DFT results

Task: estimate the MACE-MPA-0 (machine-learned potential) result for Ba2 Co1 Pt1 Sb2 (P-6m2) (remark: without LO-TO splitting).
Answer: maximum zone-center phonon frequency (no LO-TO splitting) 167 cm^-1

Q: What does r2SCAN give for AuSbTe2 (Cmmm) (remark: without LO-TO splitting)?
A: The maximum zone-center phonon frequency (no LO-TO splitting) is 158 cm^-1.

Task: estimate the PET-OMat-S (machine-learned potential) result for Ti4AlC2N3 (R3m) (remark: without LO-TO splitting).
Answer: maximum zone-center phonon frequency (no LO-TO splitting) 699 cm^-1

When C12H30I4N2 (C2/m) at ambient pressure is measured, the highest zone-centre phonon is 3011 cm⁻¹ (ATR infrared).
Task: estimate the r2SCAN result for C12H30I4N2 (C2/m) (under 1.5 GPa pressure) (remark: without LO-TO splitting).
Answer: maximum zone-center phonon frequency (no LO-TO splitting) 3183 cm^-1

Task: estimate the BEEF-vdW result for Mg6MnO8 (Fm-3m) (remark: without LO-TO splitting).
Answer: maximum zone-center phonon frequency (no LO-TO splitting) 594 cm^-1

Q: What does PET-OMat-S (machine-learned potential) give for Cu4 Ga4 Hf1 Pd4 Ti2 Zr1 (I-42m) (remark: without LO-TO splitting)?
A: The maximum zone-center phonon frequency (no LO-TO splitting) is 245 cm^-1.

Task: estimate the MACE-MPA-0 (machine-learned potential) result for Mo1 Nb1 W4 (C2/m) (remark: without LO-TO splitting).
Answer: maximum zone-center phonon frequency (no LO-TO splitting) 260 cm^-1

Task: estimate the r2SCAN result for CuPo (F-43m) (remark: without LO-TO splitting).
Answer: maximum zone-center phonon frequency (no LO-TO splitting) 164 cm^-1

Q: What does PBEsol give for Cu1 Rb1 Se1 (P63/mmc) (remark: without LO-TO splitting)?
A: The maximum zone-center phonon frequency (no LO-TO splitting) is 191 cm^-1.

Task: estimate the PBEsol result for C1 Ge1 Y2 (P63/mmc) (remark: without LO-TO splitting).
Answer: maximum zone-center phonon frequency (no LO-TO splitting) 502 cm^-1

Task: estimate the PBEsol result for AgAl2AsSe2 (I-4m2) (remark: without LO-TO splitting).
Answer: maximum zone-center phonon frequency (no LO-TO splitting) 394 cm^-1

Task: estimate the PBEsol result for Ba2 Br1 Na1 O6 (Fm-3m) (remark: without LO-TO splitting).
Answer: maximum zone-center phonon frequency (no LO-TO splitting) 656 cm^-1

Task: estimate the PBEsol result for Al1 Nb1 O4 (P21212) (remark: without LO-TO splitting).
Answer: maximum zone-center phonon frequency (no LO-TO splitting) 821 cm^-1

Task: estimate the r2SCAN+D3(BJ) result for C4H12Br6O4Ta2 (P-1) (under 1.5 GPa pressure) (remark: without LO-TO splitting).
Answer: maximum zone-center phonon frequency (no LO-TO splitting) 3186 cm^-1

Q: What does LDA give for Al1 Ba1 Ir1 Zr1 (F-43m) (remark: without LO-TO splitting)?
A: The maximum zone-center phonon frequency (no LO-TO splitting) is 241 cm^-1.

Task: estimate the PBEsol result for Zr2AgNi3In2 (P-4m2) (remark: without LO-TO splitting).
Answer: maximum zone-center phonon frequency (no LO-TO splitting) 215 cm^-1